According to HSE06@PBE, K5NaSe3 (space group P-62m, #189) (6 GPa) has a calculated energy band gap of 1.98 eV. According to DFT-PBEsol, RuCo2PtAl4 (space group Cmmm) has a longest Ru bond length in the first coordination shell of 2.547 angstrom. According to HSE06@PBE, ordered Ga0.5Al0.5P0.75As0.25 (space group Amm2, #38) (+1.2% strain applied along the [010] axis) has a calculated smallest direct gap of 2.178 eV. At the DFT-PBEsol level, K5PS4Cl2 (space group Amm2, #38) shows a wavenumber of the lowest-lying optical phonon at the Brillouin zone centre (negative if imaginary) of 41.16 1/cm, a one-third of the trace of the high-frequency dielectric tensor of 2.956 and a directionally averaged long-wavelength refractive index of 1.719. According to PET-OMAD-S (machine-learned potential), tetragonal perovskite PbTiO3 (+1.5% strain applied along the [100] axis) has a wavenumber of the lowest-lying optical phonon at the Brillouin zone centre (negative if imaginary) of 75.94 1/cm. According to HSE06@PBE, AgGaCl2Br2 (space group C2/m, #12) has a calculated smallest direct gap of 2.623 eV. According to DFT-r2SCAN, Mg4SSe2Te (space group Cm) has a crystallographic density D_x of 3.203 g/cm³, a mean nearest-neighbour distance of 2.541 angstrom, a lattice parameter a of 14.04 angstrom, a b-axis lattice constant of 4.244 angstrom, a length of lattice vector c of 7.340 angstrom and a conventional unit-cell parameter β of 100.4 degrees. According to DFT-r2SCAN, InGaN2 (space group P3m1) (at 6 GPa) has an atomic volume of 13.0 Å³/atom. According to DFT-r2SCAN, L12 MnPt3 (space group Pm-3m, #221) has a near-Fermi-level density of states (DOS, window half-width ≈ 0.2 eV) of 0.716 states/eV per atom, an average Fermi velocity of 4.739 10⁵ m/s, an electron spin polarization in an energy window around E_F of 21.11 % and a largest local spin magnetic moment μ_spin of 4.045 Bohr magnetons. Experiment gives MnPt3 (Pm-3m) an ordered moment of 3.6 μB (for Mn, 77 K, neutron diffraction with magnetization). At the RPBE level, Hg3Zn3SSe5 (space group P3m1) shows a formation energy of -0.55 eV atom⁻¹. According to DFT-r2SCAN, K4ZnBiAs (space group R3m, #160) (-1% isotropic strain within the (10-10) plane) has a calculated energy band gap of 0.91 eV. At the WC level, Ru2N (space group R-3m, #166) (at the lattice parameters of Mo2N) shows a near-Fermi-level density of states (DOS, window half-width ≈ 0.2 eV) of 1.411 states/eV per atom and an average Fermi velocity of 3.086 10⁵ m/s. At the SCAN level, ordered PdNiGe0.5Si1.5 (space group Pm, #6) shows a near-Fermi-level density of states (DOS, window half-width ≈ 0.2 eV) of 0.280 states/eV per atom. According to mBJ, Bi2AlFeO6 (space group R3) (+3% uniaxial strain along [0001]) (remark: not the ground state) has a total magnetic moment per atom of 0.50 μB/atom. According to SevenNet-l3i5 (machine-learned potential), EuGeSb2 (space group P3m1) (remark: doubtful: it relaxed to a cell whose proportions differ from the given one's by over 8%) has a wavenumber of the lowest-lying optical phonon at the Brillouin zone centre (negative if imaginary) of 17.96 1/cm. According to DFT-r2SCAN, Sr3Ti2SnO9 (space group P4/mmm, #123) has a calculated smallest direct gap of 2.706 eV.